{"formula": "trigonal Cd1 S3 Zn2", "sg": "P3m1, trigonal", "case": "-3.6% uniaxial strain along [1-100], other dimensions held", "xc": "HSE06@PBE", "theoretical Eg (direct) [eV]": 2.406}
{"formula": "La2Se2HI", "sg": "Pmm2", "case": "-1% biaxial strain in the (100) plane", "xc": "HSE06@PBE", "theoretical Eg (direct) [eV]": 1.254}
{"formula": "MoO3", "case": "sheet", "xc": "HSE06@PBE", "theoretical Eg (direct) [eV]": 4.165}
{"formula": "CdZrO3", "sg": "R3c", "xc": "HSE06@PBE", "theoretical Eg (direct) [eV]": 4.156}
{"formula": "trigonal Bi2 Se1 Te1", "sg": "P3m1, trigonal", "xc": "HSE06@PBE", "remark": "doubtful: the step to a band edge, which was taken from another method's bands, may not hold here", "theoretical Eg (direct) [eV]": 0.438}
{"formula": "tetragonal Ga1 O4 Sr1 Y1", "sg": "I4mm, tetragonal", "case": "at 4 GPa", "xc": "HSE06@PBE", "theoretical Eg (direct) [eV]": 5.947}
{"formula": "trigonal O8 Si3 Sn1", "sg": "P3, trigonal", "case": "+3% biaxial strain in the (0001) plane", "xc": "HSE06@PBE", "theoretical Eg (direct) [eV]": 5.238}
{"formula": "monoclinic Ge2 N4 Si1", "sg": "Pm, monoclinic", "xc": "revTPSS", "theoretical Eg (direct) [eV]": 3.232}
{"formula": "tetragonal Al2 Mg1 O6 Zr1", "sg": "I-42m, tetragonal", "case": "at 5 GPa", "xc": "PBEsol", "theoretical Eg (direct) [eV]": 2.684}
{"formula": "WMoS4", "sg": "Pm", "case": "+0.75% biaxial strain in the (001) plane", "xc": "HSE06@PBE", "theoretical Eg (direct) [eV]": 2.158, "lab value": "unstrained WMoS4 (alloy, P63/mmc): smallest direct gap = 1.92 eV (80 K, reflectance)"}
{"formula": "Al3PAs2", "sg": "I-4m2", "xc": "HSE06@PBE", "theoretical Eg (direct) [eV]": 2.517}
{"formula": "h-BN", "sg": "P63/mmc", "case": "-1.2% biaxial strain in the (0001) plane", "xc": "GW (G0W0 from PBE)", "theoretical Eg (direct) [eV]": 5.320, "lab value": "BN (hexagonal (layered), P63/mmc): smallest direct gap = 6.42 eV (film, 300 K, photocurrent excitation spectroscopy)"}
{"formula": "HfSnO4", "sg": "P-3m1", "case": "-1% biaxial strain in the (0001) plane", "xc": "HSE06@PBE", "theoretical Eg (direct) [eV]": 4.017}
{"formula": "monoclinic Al1 In2 N4 Y1", "sg": "Cm, monoclinic", "xc": "GW (G0W0 from PBE)", "theoretical Eg (direct) [eV]": 1.605}
{"formula": "trigonal Al1 In1 N4 Y2", "sg": "P3m1, trigonal", "case": "+1% biaxial strain in the (0001) plane", "xc": "SCAN", "theoretical Eg (direct) [eV]": 1.435}
{"formula": "tetragonal Ba2 O6 Sn1 Ti1", "sg": "P4/mmm, tetragonal", "xc": "GW (G0W0 from PBE)", "theoretical Eg (direct) [eV]": 3.079}